[r2SCAN] GaIn5P4Sb2 (C222), uniaxially strained by +0.5% along [010]: energy relative to the unstrained cell = 0.120 meV/atom, uniaxial stress, positive in tension = 0.279 GPa
[r2SCAN] strontium zirconium trioxide (SrZrO3) (P6_3/mmc): volume = 14.8 Å³/atom; vs lab value: SrZrO3 (Pnma): volume 13.79 Å³/atom (diffraction)
[HISS] TaAgCl6 (R-3), pressurized to 1 GPa: lowest optical phonon at the zone centre (negative if imaginary) = 44.34 cm⁻¹
[MACE-MPA-0+D3(BJ) (machine-learned potential)] indium tribromide (InBr3) (C2/m): energy of formation = -1.15 eV/atom; vs lab value: formation enthalpy -429 kJ/mol (298 K)
[HSE06+D3(BJ)] Cd5HgS6 (P1) (remark: doubtful: it includes the strain energy of another functional's geometry): energy of mixing from HgS and CdS in the P3221 structure = 6.784 meV/atom
[r2SCAN] Ba2ScRuO6 (Fm-3m) (remark: not the ground state): largest spin moment on one atom = 1.742 μB; vs lab value: ordered moment 2.04 μB (for Ru, 3 K, neutron powder diffraction)
[HSE06] Ru2Mo3Cr (R-3m), (11-20) biaxial strain, ε = +1.2%: lowest optical phonon at the zone centre (negative if imaginary) = 60.01 cm⁻¹
[PBEsol] BiYCu2O6 (R3): lowest optical phonon at the zone centre (negative if imaginary) = 111.9 cm⁻¹
[PET-OMat-S (machine-learned potential)] GaGeO3 (P-31m): elastic constant C44 = 25.51 GPa, Poisson's ratio (Hill average) = 0.310, longitudinal speed of sound in a polycrystal = 6.044 km/s, transverse speed of sound in a polycrystal = 3.172 km/s, elastic Debye temperature = 447.9 K
[HSE06] Ni2Ta (Fd-3m): volume = 12.6 Å³/atom; vs lab value: Ni2Ta (I4/mmm): volume 13.11 Å³/atom (diffraction)
[r2SCAN] Mg2Sr3BaSb3As (Cm): mean electron mass = 0.36 m_e
[HSE06] Zr3N4 (Fd-3m): volume = 13.5 Å³/atom; vs lab value: Zr3N4 (I-43d): volume 10.94 Å³/atom (diffraction)
[HSE06] GaIn4P2Sb3 (R3m): energy of formation = -0.22 eV/atom
[PBEsol] InSc2La (P4/mmm), lattice fixed to that of LaY2In: lowest optical phonon at the zone centre (negative if imaginary) = 72.77 cm⁻¹
[r2SCAN] AgLuSrS3 (Cmcm): density = 5.763 g/cm³, mean distance to the nearest neighbour = 2.605 Å, lattice constant a = 3.999 Å, lattice constant b = 13.23 Å, lattice constant c = 10.16 Å, mean distance from Ag to its 4 nearest neighbours = 2.493 Å
[r2SCAN] AlInScN3 (P3m1), uniaxially strained by -2.25% along [1-100]: mean transverse strain = 0.570 %
[PBEsol0] Cd2Hg2ZnS5 (I-4m2): calculated smallest direct gap = 2.087 eV, shear modulus (Hill average) = 20.83 GPa, Young's modulus (Hill average) = 56.81 GPa, elastic constant C11 = 103.4 GPa, elastic constant C12 = 42.19 GPa, elastic constant C13 = 61.70 GPa
[PBEsol] Sr4GeTe5 (I4/mmm), lattice fixed to that of Sr4SnTe5: calculated smallest direct gap = 1.186 eV
[HSE06] K2TiTaO6 (Fm-3m): density of states within about 0.2 eV of the Fermi level = 0.397 states/eV per atom, shear modulus (Hill average) = 112.7 GPa, Young's modulus (Hill average) = 281.0 GPa, elastic constant C11 = 380.0 GPa, elastic constant C12 = 86.90 GPa, elastic constant C44 = 94.52 GPa
[HSE06+D3] BFCl2 (Cmcm), pressurized to 6 GPa: lattice constant a = 5.379 Å, lattice constant b = 4.917 Å, lattice constant c = 10.09 Å, density = 2.507 g/cm³, mean distance to the nearest neighbour = 1.517 Å, shortest distance from B to its first shell of neighbours = 1.319 Å
[PBEsol] Pt3Ir6ZrHf2 (C2/m): bulk modulus = 290 GPa
[r2SCAN] magnesium carbodiimide (MgCN2) (P6_3/mmc), +4.5% shear, axes [1-100] and [0001]: energy relative to the unstrained cell = 0.394 meV/atom, shear stress = 0.315 GPa
[mBEEF] InGaB2P4 (Amm2): volume = 16.7 Å³/atom
[AM05] NaLi3Cl4 (Imm2): mean electron mass = 0.50 m_e
[PBEsol] InGaAsSb (P4mm), -0.75% biaxial strain in the (001) plane: volume = 25.0 Å³/atom
[r2SCAN+rVV10] ZrMoSe4 (C2/m): energy of formation = -0.98 eV/atom
[HSE06] rutile germanium(IV) oxide (P4_2/mnm), uniaxially strained by +1.6% along [001]: calculated smallest direct gap = 3.506 eV; vs lab value: unstrained GeO2 (rutile, P42/mnm): band gap 4.68 eV (10 K, optical absorption)
[LDA] Cu2HgSnTe4 (I-42m): volume = 29.1 Å³/atom
[PET-MAD-S 1.6 (machine-learned potential)] Zn5BeSe6 (P3m1): energy of formation = -0.86 eV/atom
[r2SCAN] YIn2Sc3N6 (P2/m): density = 5.971 g/cm³, mean distance to the nearest neighbour = 2.292 Å, lattice constant a = 5.697 Å, lattice constant b = 3.281 Å, lattice constant c = 7.998 Å, β of the conventional cell = 90.68 °
[r2SCAN] AlB2P2As (Imm2) (remark: without LO-TO splitting): top optical phonon = 713 cm-1
[BEEF-vdW] zinc(II) iodide (ZnI2) (P-3m1), lattice fixed to that of ZnAt2 (remark: without LO-TO splitting): top optical phonon = 140 cm-1